hafnium titanium nitride HfTi2N (Cmmm, orthorhombic) by r²SCAN => magnetic moment per atom 0.0 μ_B/atom
zinc beryllium sulfide ZnBeS2 (Pna21, orthorhombic) by r2SCAN, without spin-orbit coupling, over all directions => electron effective mass m* 0.51 m0
Ti-Co-Al compound Ti2CoAl3 (P63/mmc, hexagonal), (21-30) surface by r²SCAN => surface energy σ 1.9 J/m^2
Ni5SnO8 (Cmmm) by r2SCAN+U => E_form -1.2 eV atom⁻¹
FeVSi2O6 (Pna21, orthorhombic) by r2SCAN+U => incompressibility 95 GPa
ScRu2OsAlSi3 (P-1) by r²SCAN => shear elastic modulus 87 GPa, E-modulus 228 GPa
Li3BiZn2O6 (P3112) by HSE => calculated direct gap Eg^dir 3.19 eV
zinc titanium nitride ZnTi3N2 (P63/mmc, hexagonal), (10-10) surface by r²SCAN => surface energy σ 1.7 J/m^2
Zr (Fm-3m) by r²SCAN => atomic volume 23 Å³ per atom [experimental value: Zr (Im-3m): volume = 23.72 Å³/atom (diffraction)]
Y2ThO4ClF (P-3m1, trigonal) by r2SCAN+rVV10 => shear elastic modulus 43 GPa, E-modulus 110 GPa
monazite-type strontium selenate by r²SCAN => ε_elec from r2SCAN 2.85
ThHfO4 (P2/c) by HSE => calculated direct gap Eg^dir 6.46 eV